Computed values

Formula  Space group  System  Method  Volume per atom [A^3/atom]  experiment
SnCSi6  P-42m  ε_biax = -1% in the (001) plane  GGA-PBEsol  18.4  -
InAl2PAs2  Imm2  ε_biax = -2.4% in the (010) plane  PET-MAD-S 1.6 (machine-learned potential)  23.0  -
CoAuAs2S2  P21  ε_biax = +3% in the (010) plane  PET-OMat-S (machine-learned potential)  17.9  -
Cu2InAlO4  P-3m1  -  PBE+U+D3(BJ)  12.0  -
TaNb2CO2  Cm  -  AM05  11.0  -
ordered Hf0.25Zr0.75O2  P-4m2  ε_biax = +1.5% in the (001) plane  GGA-PBE  11.7  -
CsCl-type MnHg  Pm-3m  ε_biax = +3% in the (111) plane  MACE-MPA-0 (machine-learned potential)  19.1  unstrained MnHg (Pm-3m): volume 18.21 Å³/atom (diffraction)
BeZnSeTe  P3m1  -3% biaxial strain in the (0001) plane  MACE-MPA-0 (machine-learned potential)  22.3  -
NaRuO2  R-3m  -4.5% uniaxial strain along [0001]  GGA-PBE  11.0  unstrained NaRuO2 (R-3m): volume 10.84 Å³/atom (diffraction)
rocksalt barium telluride  -  -  GGA-PBE  44.5  volume 42.62 Å³/atom (diffraction)
cubic SrZrO3  Pm-3m  at 2.5 GPa  PET-OMat-S+D3(BJ) (machine-learned potential)  14.1  SrZrO3 (Pnma) at ambient pressure: volume 13.79 Å³/atom (diffraction)
tetracobalt nitride (Co4N)  Pm-3m  -  SevenNet-l3i5 (machine-learned potential)  10.3  -